First-principles data

Experimentally, BaMn2As2 (I4/mmm) has a band gap of 0.86 eV (single crystal, infrared transmission). BaMn2As2 (I4/mmm, no. 139) was studied in r2SCAN0, where its calculated band gap equals 1.95 eV.
In experiments on Cs2ZnGe3Se8 (P212121), the band gap is 2.31 eV (orthorhombic). Within G0W0@HSE06, Cs2ZnGe3Se8 (P2_12_12_1, no. 19) (using the r2SCAN-rVV10 relaxed structure) is found to have a calculated band gap of 3.06 eV.
Experimentally, BaSnS2 (P21/c) has a band gap of 2.4 eV (monoclinic). BaSnS2 (P2_1/c, no. 14) (using the r2SCAN-rVV10 relaxed structure) was studied in G0W0@PBE, where its calculated band gap equals 2.62 eV.
In the lab, Sb2O5 (phase not stated) shows a band gap of 3.0 eV (anodic passive film on the metal). Within optB86b-vdW, Sb2O5 (C2/c, no. 15) is found to have a calculated band gap of 0.61 eV.
BaHo2ZnO5 (Pnma, no. 62) was studied in HSEsol (remark: 4f levels left out), where its calculated band gap equals 4.65 eV.
As measured, RbAuI3 (C2/m) has a band gap of 1.11 eV (distorted double perovskite, monoclinic, powder absorption spectroscopy). Within hybrid DFT (HSE06), RbAuI3 (C2/m) is found to have a calculated band gap of 1.56 eV.
Measurements on CoBr2 (P-3m1) find a band gap of 3.0 eV (film, 1 layer, scanning tunnelling spectroscopy). CoBr2 (P-3m1, no. 164) (cell and atomic positions from r²SCAN+U+rVV10) was studied in r2SCAN+DMFT at 600 K, paramagnetic, where its calculated band gap equals 3.40 eV.
Within HISS, LaFeO3 perovskite (Pnma, no. 62) (lattice parameters and atomic positions from r2SCAN+U) is found to have a calculated band gap of 4.61 eV.
In the lab, Ga4SnSe7 (Pc) shows a band gap of 2.55 eV (monoclinic, single crystal). Within optB86b-vdW, Ga4SnSe7 (Pc, no. 7) is found to have a calculated band gap of 1.63 eV.
In experiments on Ni3TeO6 (R3), the band gap is 2.6 eV (single crystal, optical transmittance). Within G0W0@r2SCAN+U with spin-orbit coupling, Ni3TeO6 (R3) (on the r2SCAN+U structure) is found to have a calculated band gap of 3.46 eV.
Eu3Sb4S9 (Pnma, no. 62) was studied in HSEsol, where its calculated band gap equals 0.70 eV.
As measured, Rb3Sb2Br9 (P-3m1) has an optical gap of 2.48 eV. Within mBJ, Rb3Sb2Br9 (P-3m1, no. 164) (using the r2SCAN-rVV10 relaxed structure) is found to have a calculated band gap of 2.28 eV.
Within HISS, Bi2WO6 (Pca21) (on the r2SCAN structure) is found to have a calculated band gap of 3.85 eV.
Measurements on Cs2TeI6 (Fm-3m) find an optical gap of 1.59 eV (UV-vis reflectance). Within evGW0, Cs2TeI6 (Fm-3m) (on the r2SCAN+rVV10 structure) is found to have a calculated band gap of 2.38 eV.
When Sb2Te3 (R-3m) is measured, the band gap is 0.3 eV (rhombohedral). Within QSGW, rhombohedral Sb2Te3 (R-3m, no. 166) (using the r2SCAN-rVV10 relaxed structure) is found to have a calculated band gap of 0.49 eV.
zircon-type YAsO4 (I41/amd) was studied in r2SCAN0, where its calculated band gap equals 7.56 eV.
In the lab, SrTa2O6 (Pnma) shows a band gap of 4.4 eV (orthorhombic). SrTa2O6 (Pnma, no. 62) (geometry optimized with r2SCAN) was studied in DD-RSH-CAM with spin-orbit coupling, where its calculated band gap equals 6.06 eV.
Within HSE06+D3, Pb4V2O4(Se2O5)(SeO3)4 (Fdd2) is found to have a calculated band gap of 3.62 eV.
Measurements on HgGa2Se4 (I-4) find a band gap of 1.95 eV (defect chalcopyrite, 298 K). defect chalcopyrite HgGa2Se4 (I-4) was studied in B3LYP, where its calculated band gap equals 1.92 eV.
Measurements on V2O5 (Pmmn) find a band gap of 2.2 eV (indirect). alpha-V2O5 (using the r2SCAN-rVV10 relaxed structure) was studied in an optimally tuned hybrid, where its calculated band gap equals 3.45 eV.
As measured, LiCu3TiS4 (P-43m) has a band gap of 2.23 eV (powder, diffuse reflectance). LiCu3TiS4 (P-43m, no. 215) (geometry optimized with r2SCAN) was studied in LC-ωPBE, where its calculated band gap equals 7.31 eV.
Experiment gives CeO2 (Fm-3m) a band gap of 3.2 eV (bulk). Within r2SCAN0, ceria (CeO2) (Fm-3m, no. 225) is found to have a calculated band gap of 4.67 eV.
Experiment gives Cs2HgSe2 (Pbam) an optical gap of 3.0 eV (at an unstated temperature, by diffuse reflectance, on a powder). Cs2HgSe2 (Pbam, no. 55) (using the r2SCAN-rVV10 relaxed structure) was studied in PBE0, where its calculated band gap equals 3.54 eV.
In the lab, Bi2Mo3O12 (P21/c) shows a band gap of 2.88 eV. Bi2Mo3O12 (P2_1/c, no. 14) (geometry optimized with r2SCAN) was studied in PBEsol-1/2, where its calculated band gap equals 3.82 eV.
Measurements on NdVO4 (I41/amd) find a band gap of 3.72 eV (zircon, single crystal, optical absorption). Within r2SCAN+D3, NdVO4 (I41/amd) (remark: 4f levels left out) is found to have a calculated band gap of 3.39 eV.
FeO (Fm-3m, no. 225) (lattice parameters and atomic positions from r2SCAN+U) was studied in HISS, where its calculated band gap equals 3.76 eV.
Ba2B10O17 (P-1) was studied in PBE0 (remark: it relaxed far from the starting structure), where its calculated band gap equals 8.27 eV.
Experiment gives Tl3TaS4 (I-43m) a band gap of 2.7 eV (optical absorption edge). Within G0W0@r2SCAN, plus r2SCAN's shift by spin-orbit coupling, Tl3TaS4 (I-43m, no. 217) (using the r2SCAN-rVV10 relaxed structure) is found to have a calculated band gap of 3.08 eV.
Within r2SCAN0, rhodochrosite (MnCO3) is found to have a calculated band gap of 6.84 eV.
When MnFe2O4 (Fd-3m) is measured, the optical gap is 1.5 eV (nanostructure, 6 nm, diffuse reflectance). Within r2SCAN0, jacobsite (MnFe2O4) is found to have a calculated band gap of 3.00 eV.
Measurements on Cr2O3 (R-3c) find a band gap of 3.5 eV (eskolaite). Within hybrid DFT (HSE06), Cr2O3 (R-3c) (on the r2SCAN+U structure) is found to have a calculated band gap of 4.55 eV.
spinel ZnGa2O4 (geometry optimized with r2SCAN) was studied in hybrid DFT (HSE06), where its calculated band gap equals 4.38 eV.